Simulation summary

r2SCAN0 predicts that cubic antiperovskite Ca₃SnO has a calculated smallest direct gap of 1.231 eV.

DFT-LDA gives CdZn3Te2S2 [Amm2] (remark: doubtful: it includes the strain energy of another functional's geometry) a formation energy of -0.5 eV per atom.

SCAN predicts that Sc₂TeSe [R3̄m, #166] has a formation energy of -1.5 eV per atom.

r2SCAN meta-GGA predicts that KCdPO₄ [I4̄, #82] has a lowest optical phonon at the zone centre (negative if imaginary) of 36.38 cm⁻¹, a mean electronic relative permittivity of 2.379, a long-wavelength refractive index (mean over directions) of 1.542 and a birefringence (extraordinary less ordinary index) of -0.011.

HSE06 hybrid DFT gives rhombohedral BiFeO₃ [R3c, #161] (-3% biaxial strain parallel to (0001)) a calculated smallest direct gap of 3.697 eV, a largest spin moment on one atom of 4.040 μB, an energy relative to the unstrained cell of 23.53 meV/atom and a mean in-plane stress, positive in tension of -10.40 GPa. When unstrained BiFeO3 (perovskite, R3c) is measured, the ordered moment is 3.7 μB (for Fe, neutron diffraction).

BLYP predicts that NbAs [I41md] (+2.4% biaxial strain in the (100) plane) (remark: without LO-TO splitting) has a highest zone-center phonon of 234 cm⁻¹. As measured, unstrained NbAs (non-centrosymmetric body-centred tetragonal (NbAs type), I41md) has a highest zone-centre phonon of 268.2 cm⁻¹ (single crystal, 300 K, polarized micro-Raman).

DFT (PBEsol) gives Al₄BN₅ [R3m, #160] (remark: without LO-TO splitting) a highest zone-center phonon of 1103 cm⁻¹.

PET-OMAD-S+D3(BJ) (machine-learned potential) gives Ba₂Cu₂Cd₂S₅ [C2/m, #12] (remark: without LO-TO splitting) a highest zone-center phonon of 312 cm⁻¹.

TASK gives AlIn₃P₂AsSb [P1, #1] a calculated smallest direct gap of 1.545 eV.

vdW-DF-cx predicts that CaPdF6 [Fm-3m] (+1% biaxial strain in the (111) plane) has a volume of 18 Å³ per atom. Experimentally, unstrained CaPdF6 (R-3) has a volume of 14.18 Å³/atom (diffraction).

DFT (PBEsol) gives Ba3B2Ti3O12 [P-62m] (-0.8% biaxial strain in the (0001) plane) a calculated smallest direct gap of 2.598 eV.

DFT (PBEsol) gives Co₂NiAl₃ [P4/mmm, #123] a density of states within about 0.4 eV of the Fermi level of 0.539 states/eV per atom.

r2SCAN meta-GGA gives Ga₃PAsSb [P3m1, #156] (in the In₃PAsSb lattice) a lowest optical phonon at the zone centre (negative if imaginary) of 35.52 cm⁻¹.

LC-ωPBE+SOC predicts that Tl₂PdCl₃Br [Amm2, #38] has a volume of 33 Å³ per atom.

PET-OMat-S (machine-learned potential) gives Zr4AlSn [I422] (remark: without LO-TO splitting) a highest zone-center phonon of 323 cm⁻¹.

SG4 predicts that Zn₃Ge₃P₃SbAs₂ [Cm, #8] has a density of states within about 0.4 eV of the Fermi level of 0.086 states/eV per atom and an energy of mixing from ZnGePAs and ZnGePSb in the R3m structure of -0.255 meV/atom.

PET-OMAD-S (machine-learned potential) gives SnGe₃C₂ [P3m1, #156] (-1.6% biaxial strain parallel to (0001)) (remark: without LO-TO splitting) a highest zone-center phonon of 667 cm⁻¹.

HSE03 predicts that TiAg [Pmma, #51] has a calculated band gap of 0.0 eV.

BLYP gives GaAsO4 [I-4] a calculated smallest direct gap of 3.346 eV.

r2SCAN meta-GGA predicts that Li5HF4 [R-3m] (+1% biaxial strain in the (0001) plane) has a lattice constant a of 2.851 Å, a lattice constant c of 34.58 Å, a density of 2.286 g/cm³, a mean distance to the nearest neighbour of 2.008 Å, a shortest distance from F to its first shell of neighbours of 2.005 Å and a longest distance from F to its first shell of neighbours of 2.006 Å.

WC predicts that AlBN₂ [P4̄m2, #115] (pressure: 5 GPa) has a calculated smallest direct gap of 2.996 eV.

Hartree-Fock+SOC predicts that KRb₃Sr₄BiAs₃ [I4mm, #107] has a highest zone-centre vibration of the computed cell of 159.4 cm⁻¹ and an energy of mixing from KRb3Sr4Bi4 and KRb3Sr4As4 in the I4mm structure of 9.697 meV/atom.

r2SCAN meta-GGA predicts that CsSrIrH₆ [F4̄3m, #216] (in the CsBaIrH₆ lattice) has a lowest optical phonon at the zone centre (negative if imaginary) of 49.67 cm⁻¹, a mean electronic relative permittivity of 3.256, a long-wavelength refractive index (mean over directions) of 1.804 and a birefringence (extraordinary less ordinary index) of 0.000.

r2SCAN meta-GGA predicts that Y3Fe2Mg [P4/mmm] (remark: doubtful: it relaxed to a cell whose proportions differ from the given one's by over 8%) has a magnetic moment of 0.7 μB per atom.

r2SCAN meta-GGA predicts that CaO₂ [Cmcm, #63] has a volume of 14 Å³ per atom.

DFT (PBEsol) gives In2Al2NP3 [Amm2] a lowest optical phonon at the zone centre (negative if imaginary) of 48.71 cm⁻¹.

HSE06 hybrid DFT gives Ba2LaFeO6 [Fm-3m] (remark: not the ground state) a lattice constant a of 8.372 Å, a density of 6.401 g/cm³ and a mean distance to the nearest neighbour of 2.128 Å.

DFT (PBEsol) gives NbW₅Mo₂ [I4/mmm, #139] a phonon-limited resistivity at 300 K of 4 μΩ cm.

mBEEF gives HfTiAuCu [P4mm] a formation energy of -0.4 eV per atom.

HSE06 hybrid DFT gives HfZnBi [I4/mmm] a formation energy of -0.2 eV per atom.

DFT (PBEsol) gives Pb₃CdSe₄ [R3̄m, #166] a formation energy of -0.5 eV per atom.

DFT (PBEsol) gives HfZrCo₂Zn [Imm2, #44] (uniaxially strained by +1.5% along [010]) a lowest optical phonon at the zone centre (negative if imaginary) of 134.0 cm⁻¹.